DFT results

## ZnCuMo₂O₈ (space group P-1), at 8 GPa
PBEsol results
highest spin magnetic moment among all atomic sites: 0.394 Bohr magnetons

## GdBi₂O₄Cl (space group P4/mmm)
r2SCAN results
highest spin magnetic moment among all atomic sites: 6.888 Bohr magnetons

## Ru₂Ir₉Co (space group P4/mmm)
r2SCAN results
remark: doubtful
highest spin magnetic moment among all atomic sites: 2.067 Bohr magnetons

## HgFeC₄N₄S₄ (space group I-4)
HSE06 results
highest spin magnetic moment among all atomic sites: 3.604 Bohr magnetons

## Cs₂KVCl₆ (space group Fm-3m)
PBEsol+SOC results
highest spin magnetic moment among all atomic sites: 1.848 Bohr magnetons
magnitude of the largest atomic orbital magnetic moment: 0.107 Bohr magnetons

## CsCrSb2S7 (space group C2), spins up-up-down
LDA results
highest spin magnetic moment among all atomic sites: 2.718 Bohr magnetons
relative energy (ferromagnetic start = 0): 0.405 meV per Cr atom

## HfVSn₃S₁₀ (space group P3m1)
LDA results
highest spin magnetic moment among all atomic sites: 1.174 Bohr magnetons

## C14H24N2NiO15P4 (space group C2/c), at 4 GPa
HSE06 results
highest spin magnetic moment among all atomic sites: 1.736 Bohr magnetons

## tetragonal perovskite potassium trifluoromanganate (space group I4/mcm), +1.5% uniaxial strain along [001]
PBEsol+U results
remark: not the ground state
highest spin magnetic moment among all atomic sites: 4.671 Bohr magnetons
observed: KMnF3 (Pnma): ordered moment = 4.8 μB (for Mn, give or take 0.2, at 10 K, by neutron diffraction, on a powder)

## LiIrF₆ (space group R-3m)
HSE06 results
highest spin magnetic moment among all atomic sites: 1.377 Bohr magnetons

## Cs₂LiCrBr₆ (space group P-3m1), spins parallel
PBE0 results
highest spin magnetic moment among all atomic sites: 3.015 Bohr magnetons

## Nb₂WReS₈ (space group Pmm2), on the lattice of Nb2WReSe8
rVV10 results
remark: doubtful: two programs disagree under rVV10
highest spin magnetic moment among all atomic sites: 0.207 Bohr magnetons

## Mn₃Sn₂S₂ (space group R-3m)
SCAN results
remark: doubtful: it relaxed to a cell whose proportions differ from the given one's by over 8%
highest spin magnetic moment among all atomic sites: 3.482 Bohr magnetons

## vanadium(IV) oxyfluoride (space group Imm2), spins parallel
LDA+U results
highest spin magnetic moment among all atomic sites: 0.764 Bohr magnetons

## ZrCrSb (space group Pnma), -0.8% uniaxial strain along [010]
HSE06 results
highest spin magnetic moment among all atomic sites: 3.662 Bohr magnetons

## FeBi₂F₈ (space group C2/m), +0.5% biaxial strain in the (001) plane
r2SCAN+rVV10 results
highest spin magnetic moment among all atomic sites: 3.524 Bohr magnetons
elastic strain energy: 0.250 meV per atom
avg. in-plane stress (+ = tension): 0.555 GPa